Computed values

crystal  symmetry  system  theory  remark  result  expt.
RbK2P  Fm-3m  -  hybrid DFT (HSE06)  -  cell volume per atom 32.4 Å³ per atom  -
Cs2AuPbF6  No. 225  -  DFT (r2SCAN)  without LO-TO splitting  ω_max(Γ) 328 cm⁻¹  -
Ta2TiIr  Fm-3m  -  hybrid DFT (HSE06)  -  lowest zone-center optical phonon frequency (negative if imaginary) 152.1 cm⁻¹  -
ordered Sc0.5In0.5N  No. 166  -  PET-OMAD-S (machine-learned potential)  -  cell volume per atom 11.8 Å³ per atom  -
BaHfIrAl  F-43m  -  DFT (r2SCAN)  doubtful: two programs disagree under PBEsol  formation enthalpy 0.06 eV/atom  -
LaHfNbO6  No. 163  +1% biaxial strain in the (0001) plane  r²SCAN+D3(BJ)-ATM  -  energy difference ΔE with respect to the unstrained lattice 2.641 meV atom⁻¹; half-trace of the in-plane stress tensor (compression negative) 2.965 GPa  -
Zn2Ga2O5  No. 160  +1.5% biaxial strain in the (10-10) plane  hybrid DFT (HSE06)  -  a-axis lattice constant 3.155 Å; unit-cell edge length c 34.17 Å; density ρ 5.832 g cm⁻³; average nearest-neighbor distance ⟨dNN⟩ 1.951 Å; shortest center-to-vertex distance in the O coordination polyhedron 1.834 Å; maximum first-shell O–neighbour separation r_max 2.098 Å  -
Cu4ZnAl  No. 12  -0.75% biaxial strain in the (100) plane  hybrid DFT (HSE06)  -  cell volume per atom 12.6 Å³ per atom  -
K2TiRuO6  No. 38  -  DFT (PBEsol)  -  incompressibility 65 GPa  -
RuCu7  No. 225  -  vdW-DF-cx  -  cell volume per atom 11.8 Å³ per atom  -
CuRh3Al4  No. 47  -  optB88-vdW  -  cell volume per atom 13.7 Å³ per atom  -
LiAgGa2Se4  No. 82  -  DFT (PBEsol)  -  lowest zone-center optical phonon frequency (negative if imaginary) 42.26 cm⁻¹  -
CaCd2ZnO4  Imma  -  DFT (PBEsol)  -  incompressibility 127 GPa  -
Pb6CdS7  No. 139  -  PET-OMAD-S (machine-learned potential)  -  modulus of rigidity (Hill average) 21.82 GPa; aggregate Young's modulus Y (VRH) 57.07 GPa; elastic stiffness coefficient c11 83.41 GPa; elastic stiffness coefficient c12 55.03 GPa; elastic stiffness coefficient c13 12.20 GPa; elastic stiffness coefficient c33 120.0 GPa  -
CuPt-ordered Ga0.5Al0.5As  -  -  DFT (r2SCAN)  -  a-axis lattice constant 4.012 Å; unit-cell edge length c 19.65 Å; density ρ 4.485 g cm⁻³; average nearest-neighbor distance ⟨dNN⟩ 2.455 Å; shortest center-to-vertex distance in the Ga coordination polyhedron 2.458 Å; maximum first-shell Ga–neighbour separation r_max 2.459 Å  -
Ti2RhCuAl2  No. 187  -  DFT (r2SCAN)  -  cell volume per atom 14.6 Å³ per atom  -
CsKCaH4  No. 107  -  PET-OMAD-S+D3(BJ) (machine-learned potential)  without LO-TO splitting  ω_max(Γ) 1249 cm⁻¹  -
Pd2PtSe6  No. 148  -  DFT (LDA)  doubtful: it includes the strain energy of another functional's geometry  PdSe2–PtSe2 mixing energy (P-3m1 endmembers as reference) 0.592 meV atom⁻¹  -
TaMo7  No. 123  -  PET-OMat-S (machine-learned potential)  -  formation enthalpy -0.06 eV/atom  -
WZr3Si3Ge  No. 6  -  DFT (PBEsol)  -  formation enthalpy -0.67 eV/atom  -
ZrTiW  No. 74  -  EAM (force field)  doubtful: it relaxed to a cell whose proportions differ from the given one's by over 8%  incompressibility 155 GPa  -
BeCdSi2As4  No. 82  -  DFT (r2SCAN)  -  average electron effective mass 0.26 mₑ  -
Nb3CoAl3Ga2  P-62m  on the lattice of Nb3CoAl3Si2  DFT (PBEsol)  -  DOS within ~0.2 eV of EF 0.950 states/eV per atom; spin polarisation in the vicinity of the Fermi level -8.36 %; largest on-site spin moment 0.362 μ_B  -
HgCd3S2Se2  No. 25  -  DFT (LDA)  doubtful: the gap is so narrow that the bands may be crossed or inverted  computed Eg 0.10 eV  -
Ca2PbI6  No. 12  -  rVV10  -  modulus of rigidity (Hill average) 7.34 GPa; aggregate Young's modulus Y (VRH) 19.11 GPa; VRH Poisson's ratio 0.302  -
ScPtPd2  P4/mmm  at 10 GPa  DFT (r2SCAN)  -  DOS within ~0.2 eV of EF 0.652 states/eV per atom; mean magnitude of the group velocity on the Fermi surface 4.014 10⁵ m/s  -
ScAg3As2O8  No. 12  at 2 GPa  M06-2X  -  computed direct band gap 6.307 eV  -
Nb5Ru  No. 123  -  DFT (PBEsol)  -  product of resistivity and electron mean free path in the ab plane 6.770 10⁻¹⁶ Ω m²; product of resistivity and electron mean free path along the c direction 12.50 10⁻¹⁶ Ω m²; VRH Poisson's ratio 0.375; polycrystalline P-wave velocity 5.510 km/s; polycrystalline transverse sound velocity 2.467 km/s; θD^el 323.6 K  -
hcp gold  No. 194  -  EAM (force field)  -  cell volume per atom 17.0 Å³ per atom  volume 17.77 Å³/atom (diffraction)
Mg4AuTl  No. 97  -  DFT (r2SCAN)  -  density ρ 6.227 g cm⁻³; average nearest-neighbor distance ⟨dNN⟩ 2.896 Å; a-axis lattice constant 6.710 Å; unit-cell edge length c 5.906 Å; average nearest-neighbor distance at the 10-coordinate Au site 2.907 Å  -
Cr2Pt3  No. 139  -  PET-OMat-S (machine-learned potential)  -  incompressibility 224 GPa  -
RbBe4As3  No. 123  -  DFT (PBEsol)  -  incompressibility 49 GPa  -